Computed values

With r2SCAN meta-GGA, we obtain for the La-Ga-Al compound La$_{12}$Ga$_5$Al (Immm) a DOS(E$_F$) of 0.89 per eV per atom. With r²SCAN+rVV10, we obtain for C$_7$H$_9$AuCl$_2$N (C2/m) a conduction-band effective mass along c of 0.53 m_0. With r2SCAN meta-GGA, we obtain for FrSb(PO4)2 (P-3) an electron DOS mass m$_{de}$ of 1.0 m_0, a N$_C$ (300 K) of 2.5e+19 cm⁻³, a ΔE to next CB of 2.73 eV, a hole effective mass m$_h$* of 4.3 m_0, a hole density-of-states effective mass of 10 m_0 and a valence band effective density of states N$_v$ at room temperature of 8.1e+20 cm⁻³. With r2SCAN meta-GGA, we obtain for NaTaO$_3$ (sodium tantalum oxide) (Cmcm) a mean atomic volume of 11.8 Å^3/atom. Experiment gives NaTaO3 (Pnma) a volume of 11.74 Å³/atom (diffraction). With r2SCAN meta-GGA, we obtain for the 119Sn Mössbauer spectrum of LaPdSn2 (P21/m) an average isomer shift relative to CaSnO$_3$ or SnO$_2$ of 1.86 mm/s. Calculations on the lanthanum rhodium silicide LaRh$_3$Si$_2$ (P6/mmm) with r2SCAN meta-GGA yield a bulk modulus B$_0$ of 179 GPa. Calculations on NiAs-type palladium antimonide with r2SCAN meta-GGA yield an electric field gradient (EFG) V$_{zz}$ at antimony nuclei of 5.16 ×10²¹ V/m², an antimony electric field gradient (EFG) asymmetry parameter of 0.00, an absolute value of eQV_zz/h at the antimony nucleus of 67.8 MHz and a frequency of the uppermost Sb NQR line of 20.3 MHz. Calculations on the Sc-Ag-Bi compound Sc$_6$Ag$_5$Bi (Immm) with r2SCAN meta-GGA yield a mean Bader basin volume V$_{Bader}$ of Sc of 12.4 Å³, a mean Bader basin volume V$_{Bader}$ of Ag of 28.0 Å³ and a mean Bader basin volume V$_{Bader}$ of Bi of 34.7 Å³.